{"formula": "TaC", "case": "(001) film, about 9 Å thick", "xc": "GGA-PBEsol", "workfunction [eV]": 3.61}
{"formula": "hexagonal Ge₃C", "sg": "P6̄m2", "case": "(112̄0) slab, t_film = 7.2 Å", "xc": "GGA-PBE", "remark": "doubtful: it includes the strain energy of another functional's geometry", "surface energy per unit area [J/m^2]": -0.11}
{"formula": "Zn", "case": "(0001) slab, about 7 Å thick, with gallium in place of the outermost zinc", "xc": "GGA-PBEsol", "average nearest-neighbor distance ⟨dNN⟩ [Å]": 2.612, "thickness d from the bottommost to the topmost atom [Å]": 4.922, "minimum distance d_min from a substitution site to any atom in the rest of the slab [Å]": 2.886}
{"formula": "orthorhombic tantalum niobium tungsten oxide TaNbW₂O₈", "sg": "Cmmm", "case": "(010) slab, t_film = 7.0 Å", "xc": "GGA-PBE", "workfunction [eV]": 5.02}
{"formula": "monoclinic La₂C₂IBr", "sg": "Cm", "case": "nanosheet, 1L nanosheet", "xc": "PBE+D3(BJ)", "remark": "doubtful", "workfunction [eV]": 4.63}
{"formula": "α-GeSe", "sg": "Pnma", "case": "sheet, 4 layers", "xc": "rSCAN", "valence band maximum below the vacuum level [eV]": 4.86, "observed": "GeSe (orthorhombic (GeS-type, Pnma)): ionisation energy = 5.47 eV (photoemission)"}
{"formula": "trigonal gallium aluminum nitride GaAlN₂", "sg": "P3m1", "case": "(112̄0) slab, t_film = 9.5 Å", "xc": "r²SCAN", "valence band maximum below the vacuum level [eV]": 6.07}
{"formula": "NiSiAs", "sg": "F-43m", "case": "Sn substituting for Si, 1 in 8", "xc": "optB88-vdW", "DOS within ~0.4 eV of EF [states/eV per atom]": 0.516}
{"formula": "monoclinic Pt₂Al₉ intermetallic", "sg": "P2₁/c", "case": "(001) slab, t_film = 4.4 Å", "xc": "GGA-PBEsol", "workfunction [eV]": 4.39}
{"formula": "A15 PtNb₃", "sg": "Pm3̄n", "case": "Ta substituting for Nb (Ta_Nb), on 1 of 24 sublattice sites", "xc": "GGA-PBEsol", "remark": "doubtful", "DOS within ~0.4 eV of EF [states/eV per atom]": 1.033}
{"formula": "monoclinic Ga₃InPAs₂Sb", "sg": "Pm", "xc": "GGA-PBE", "formation energy [eV per atom]": -0.22}
{"formula": "trigonal Zn₂SeS", "sg": "P3m1", "case": "(112̄0) slab, t_film = 7.8 Å", "xc": "GGA-PBEsol", "CBM depth below vacuum [eV]": 3.59}
{"formula": "Hf2VSe6", "sg": "C2/m", "xc": "PBE+D3(BJ)", "calculated bandgap energy [eV]": 0.00}
{"formula": "rhombohedral Al₂Ga₂As₃Sb", "sg": "R3m", "case": "neutral Al antisite on the Ga site (Al_Ga) (next to 4 As), 32-atom supercell, referenced to the pure elements", "xc": "PW91", "remark": "doubtful: it includes the strain energy of another functional's geometry", "formation enthalpy [eV]": -0.34}
{"formula": "hexagonal lithium silicide Li₉Si₄", "sg": "P6₃/mmc", "xc": "PW91", "formation energy [eV per atom]": -0.27}
{"formula": "trigonal strontium calcium fluoride Sr₂CaF₆", "sg": "P3̄m1", "case": "neutral Cu interstitial (Cuᵢ), 36-atom simulation cell", "xc": "HSE", "calculated maximum bandgap in the neighbourhood of the Fermi energy [eV]": 3.102, "calculated E_LUMO − E_HOMO [eV]": 1.563, "M_tot per cell [μ_B]": 1, "maximum site-projected spin moment [μ_B]": 0.382}
{"formula": "trigonal lithium calcium gallium arsenide LiCaGaAs₂", "sg": "P3m1", "case": "(112̄0) slab, t_film = 6.2 Å", "xc": "LDA", "CBM depth below vacuum [eV]": 3.90}
{"formula": "Ge3Si3N8", "sg": "Pm", "case": "O substituting for N (site 4 of 8), 6.25% O", "xc": "PW91", "M_tot per cell [μ_B]": 1, "maximum site-projected spin moment [μ_B]": 0.394}
{"formula": "TiGaO3", "sg": "R3c", "xc": "GGA-PBEsol", "DOS within ~0.4 eV of EF [states/eV per atom]": 0.524, "near-EF spin polarization [%]": 89.89, "maximum site-projected spin moment [μ_B]": 0.653}
{"formula": "MnZnTe2", "sg": "P-3m1", "case": "(10-10) surface, 7.1 Å film", "xc": "LDA", "workfunction [eV]": 5.04}
{"formula": "MoSeTe", "sg": "C2/m", "case": "sheet, 2 layers", "xc": "rev-vdW-DF2", "energy of cleavage [J/m^2]": 0.36}
{"formula": "Mg2ZnSSe2", "sg": "I-4m2", "case": "As substituting for Zn, 11.1% As", "xc": "r2SCAN+D3(BJ)", "M_tot per cell [μ_B]": 1, "maximum site-projected spin moment [μ_B]": 0.326}
{"formula": "phenacite-type Ge₃N₄", "case": "(0001) slab, t_film = 6.2 Å", "xc": "GGA-PBE", "calculated bandgap energy [eV]": 1.01}
{"formula": "rhombohedral GeSb₂Se₄", "sg": "R3̄m", "case": "neutral Ge antisite on the Se site (Ge_Se) (next to 3 Ge and 3 Se), 28-atom supercell, referenced to the pure elements", "xc": "PET-OMat-S (machine-learned potential)", "formation enthalpy [eV]": 0.09}
{"formula": "orthorhombic GeSiO₄", "sg": "Cmmm", "xc": "GGA-PBE", "formation energy [eV per atom]": -2.06}
{"formula": "tetragonal SrC₂", "sg": "I4/mmm", "case": "(110) slab, t_film = 5.8 Å", "xc": "GGA-PBE", "calculated bandgap energy [eV]": 2.00}
{"formula": "rhombohedral Lu₄IrCuZn₂ intermetallic", "sg": "R3̄m", "case": "(101̄0) slab, t_film = 4.1 Å", "xc": "SevenNet-l3i5 (machine-learned potential)", "surface energy per unit area [J/m^2]": 0.94}
{"formula": "orthorhombic Hf₄PbSnBa₂O₁₂", "sg": "Pmm2", "xc": "GGA-PBE", "mean atomic volume [Å3/atom]": 14.7}
{"formula": "monoclinic Si₃GeO₈", "sg": "C2/m", "xc": "MACE-MPA-0+D3(BJ) (machine-learned potential)", "formation energy [eV per atom]": -2.64}
{"formula": "tetragonal PtS", "case": "(101) slab, t_film = 9.2 Å", "xc": "GGA-PBE", "CBM depth below vacuum [eV]": 5.13}
{"formula": "tetragonal In₃AsSb₂", "sg": "I4̄m2", "case": "(100) slab, t_film = 4.5 Å", "xc": "HSE06+D3(BJ)", "valence band maximum below the vacuum level [eV]": 5.19}
{"formula": "monoclinic niobium molybdenum selenide NbMoSe₄", "sg": "Cm", "case": "nanosheet, 1L nanosheet", "xc": "r2SCAN+D3(BJ)-ATM", "formation energy [eV per atom]": -0.78}